When Sc2ZrO (P63/mmc) is calculated with SevenNet-l3i5 (machine-learned potential) (remark: doubtful: it relaxed to a cell whose proportions differ from the given one's by over 8%), the atomic volume is 16.0 A^3/atom.
When rhombohedral La2Al2Se (No. 166) is calculated with DFT (PBEsol), the atomic volume is 25.8 A^3/atom.
In the lab, Ta2B (I4/mcm) shows a volume of 13.56 Å³/atom (diffraction). We ran DFT (PBEsol) on tetragonal Ta2B (ditantalum boride) (No. 140) and found that its atomic volume is 13.4 A^3/atom.
When tetragonal AgCu5 (No. 123) is calculated with HSE06 hybrid DFT, the atomic volume is 13.0 A^3/atom.
In the lab, GaS (P63/mmc) shows a volume of 21.57 Å³/atom (diffraction). When monoclinic GaS (gallium(II) sulfide) (No. 12) is calculated with r2SCAN+D3(BJ), the atomic volume is 21.7 A^3/atom.
When monoclinic Mn2GeBr6 (No. 12) is calculated with r2SCAN+rVV10, the atomic volume is 27.5 A^3/atom.
We ran HSE06 hybrid DFT on tetragonal Ti3MoCo2 (No. 123) and found that its atomic volume is 13.8 A^3/atom.
We ran r2SCAN meta-GGA on Y2Co2In (C2/c) and found that its atomic volume is 20.4 A^3/atom.